Task: estimate the GW (G₀W₀@r2SCAN) result for ordered CdSn0.5Si0.5As2 (I-4) (start: r²SCAN).
Answer: calculated energy gap 0.90 eV

Task: estimate the DFT-HSE06 result for Ca3Zr2O7 (Cmcm).
Answer: calculated energy gap 5.04 eV

Q: What does an optimally tuned hybrid with spin-orbit coupling give for orthorhombic germanium(II) sulfide?
A: The calculated energy gap is 1.75 eV.
Measurements on it find a band gap of 1.65 eV (orthorhombic, direct).

Task: estimate the HSE06 with spin-orbit coupling result for InSbTe3 (P21/m).
Answer: calculated energy gap 0.00 eV

Task: estimate the GW (G₀W₀@r2SCAN) result for 3R-WS2 (R3m) (start: r²SCAN).
Answer: calculated energy gap 1.60 eV
When it is measured, the optical gap is 2.07 eV (3R).

Q: What does DFT-HSE06 give for BaSr4Au2O8 (I4/mmm)?
A: The calculated energy gap is 3.02 eV.

Q: What does HSE06+D3 give for zirconium triselenide (P21/m)?
A: The calculated energy gap is 0.68 eV.
In experiments on it, the band gap is 1.1 eV (single crystal, 295 K, optical absorption).

Q: What does r2SCAN+rVV10 give for scheelite-type calcium molybdenum oxide (I41/a)?
A: The calculated energy gap is 3.78 eV.
Experimentally, it has a band gap of 4.76 eV (single crystal, optical absorption edge).

Q: What does DD-r2SCANH with spin-orbit coupling give for BaCa2Sn2O7 (Cmc21)?
A: The calculated energy gap is 4.87 eV.

Task: estimate the r2SCAN+D4 result for Sb2AsSe2 (R-3m).
Answer: calculated energy gap 0.00 eV

Task: estimate the TASK result for NaCa2Si3O8(OH) (P-1).
Answer: calculated energy gap 7.65 eV

Q: What does r2SCAN+rVV10 give for K2ZnO2 (Ibam)?
A: The calculated energy gap is 2.71 eV.